Computed values

Q: What does GW (G0W0@PBE) give for wurtzite GaN (ε_biax = +2% in the (0001) plane)?
A: The calculated bandgap is 2.8 eV.
As measured, unstrained GaN (hexagonal, P63mc) has a band gap of 3.36 eV (300 K).

Task: estimate the PET-OMAD-S (machine-learned potential) result for ordered Sn₂Al₀.₅In₀.₅N [P-6m2].
Answer: mean atomic volume 19 Å³/atom

Q: What does GLLB-SC give for AgCd₂AlS₄ [Pmn2₁] (ε_biax = +2% in the (001) plane)?
A: The calculated bandgap is 3.0 eV.

Task: estimate the DFT-r2SCAN result for ordered Ga₀.₇₅In₀.₂₅N [P3m1].
Answer: mean atomic volume 12 Å³/atom

Q: What does DFT-PBE give for ordered Si₀.₅Ge₀.₅O₂ [P2₁] (+3% biaxial strain in (001), no Poisson relaxation)?
A: The energy relative to the unstrained structure is 3.642 meV/atom and the mean in-plane stress (negative in compression) is 1.283 GPa.

Task: estimate the PBEsol+D3 result for ordered In₀.₅Ga₀.₂₅Al₀.₂₅As [R3m].
Answer: mean atomic volume 25 Å³/atom

Task: estimate the HSE06@PBE result for ordered Na₀.₅K₀.₅TaO₃ [R3] (at 2 GPa).
Answer: calculated bandgap 4.1 eV

Task: estimate the MACE-MPA-0 (machine-learned potential) result for CsMo₂N₆ [Fd-3m] (at 7.5 GPa).
Answer: mean atomic volume 16 Å³/atom

Task: estimate the PET-OMat-S (machine-learned potential) result for Hf₂CrN₃ [P-3m1] (ε_biax = +4.5% in the (0001) plane).
Answer: mean atomic volume 11 Å³/atom

Q: What does r2SCAN+D3(BJ) give for NbW2MoS8 [Pmm2] (+3% biaxial strain in the (010) plane)?
A: The calculated bandgap is 0.0 eV.

Task: estimate the DFT-r2SCAN result for ordered Cd₀.₂Zn₀.₈O [I-4m2].
Answer: hole effective mass (harmonic mean over directions) 0.412 mₑ

Q: What does DFT-PBEsol give for Ag2InSb [P4/mmm]?
A: The DOS near EF (about ±0.2 eV) is 0.365 states/eV per atom and the ⟨vF⟩ is 9.467 10⁵ m/s.

Task: estimate the DFT-PBE result for a sheet of LaLuGeI₂.
Answer: calculated bandgap 0.3 eV

Task: estimate the DFT-PBEsol result for HfNF [F-43m].
Answer: VRH Poisson's ratio 0.326, aggregate compressional wave velocity VP 5.769 km s⁻¹, shear sound speed (polycrystalline) 2.932 km s⁻¹ and θD from the mean sound velocity 438.9 K

Q: What does DFT-r2SCAN give for NiAgCu [P3m1] (remark: doubtful: it includes the strain energy of another functional's geometry)?
A: The E_f is 0.2 eV/atom.

Q: What does DFT-PBE give for gray antimony (Sb) (+0.5% axial strain in the [11-20] direction)?
A: The lowest q = 0 optical phonon frequency ν_opt (minus sign if imaginary) is 100.9 1/cm.

Q: What does DFT-PBE give for ScTlS₂ [P6₃/mmc] (ε_biax = +2.4% in the (10-10) plane)?
A: The calculated lowest direct band-gap energy E_dir is 1.765 eV.

Q: What does GFN1-xTB (tight binding) give for GeSi₅ [P3m1] (+2% axial strain along [0001] at fixed cross-section)?
A: The conduction-band effective mass is 0.32 mₑ.

Task: estimate the PET-OMat-S (machine-learned potential) result for Ta2O5 [Pmmn].
Answer: mean atomic volume 14 Å³/atom
Experimentally, Ta2O5 (Pmmm) has a volume of 12.73 Å³/atom (diffraction).

Task: estimate the DFT-HSE06 result for a sheet of As₂Te₃ (uniaxial strain of +0.75% parallel to the shortest primitive vector).
Answer: ionization potential (IP) 5.0 eV

Q: What does PET-MAD-S 1.6+D3(BJ) (machine-learned potential) give for YSc₂InN₄ [I4/mmm]?
A: The lowest q = 0 optical phonon frequency ν_opt (minus sign if imaginary) is 165.3 1/cm.

Task: estimate the PBE+D4 result for ordered In₀.₂₅Al₀.₇₅P [Pm] (at 1.5 GPa).
Answer: calculated lowest direct band-gap energy E_dir 1.813 eV

Task: estimate the MACE-MPA-0 (machine-learned potential) result for MgCdAs₂O₇ [C2] (remark: without LO-TO splitting).
Answer: highest Γ-point phonon frequency 866 1/cm

Task: estimate the GW (G0W0@PBE) result for SnF₂ [Fm-3m].
Answer: calculated bandgap 4.8 eV